First-principles data

Crystal, Symmetry, Case, lab value, Functional, Remark, Result
AlAg6Zn, "P-6m2, no. 187", on the lattice of MgAg6Al, -, HISS, -, theoretical band gap 0.00 eV
InLa2Ge, "Amm2, no. 38", -, -, PBEsol, -, phonon-limited resistivity at 300 K 104.9 μΩ cm
GaAl2LuN4, "Pmm2, no. 25", -, -, PBEsol, -, formation energy -1.18 eV/atom
Al6WO12, R-3, -, -, SevenNet-0 (machine-learned potential), -, elastic constant C44 127.4 GPa; Poisson's ratio (Hill average) 0.290; longitudinal speed of sound in a polycrystal 8.224 km/s; transverse speed of sound in a polycrystal 4.476 km/s; elastic Debye temperature 707.1 K
Rb6Au4BrCl, I4/mmm, -, -, r²SCAN, -, lowest optical phonon at the zone centre (negative if imaginary) 20.04 cm⁻¹; mean electronic relative permittivity 4.275; long-wavelength refractive index (mean over directions) 2.068
CuPdIrTi, "F-43m, no. 216", -, -, HSE12s, -, density of states within about 0.2 eV of the Fermi level 0.220 states/eV per atom; mean Fermi velocity 4.924 10⁵ m/s
Zn2InAl3O8, R-3m, -, -, PET-OMat-S (machine-learned potential), -, volume 10.6 Å³/atom
In3Zr3Mg2, "C222, no. 21", -, -, HSE12s, -, density of states within about 0.4 eV of the Fermi level 0.675 states/eV per atom
BiAgCs2Cl6 double perovskite, -, -, "C44 8.55 GPa (single crystal, 293 K, Brillouin light scattering)", PBEsol, -, elastic constant C44 8.08 GPa; Poisson's ratio (Hill average) 0.350; longitudinal speed of sound in a polycrystal 3.169 km/s; transverse speed of sound in a polycrystal 1.523 km/s; elastic Debye temperature 163.3 K
MgNb2Ti, P4/mmm, -, -, PBEsol, doubtful, density of states within about 0.2 eV of the Fermi level 1.020 states/eV per atom; mean Fermi velocity 2.733 10⁵ m/s
CuPdCaP2, "I-4m2, no. 119", -, -, r2SCAN+SOC, -, volume 16.0 Å³/atom
Lu4O, "Pm-3m, no. 221", -, -, HSE06, doubtful, density of states within about 0.2 eV of the Fermi level 1.033 states/eV per atom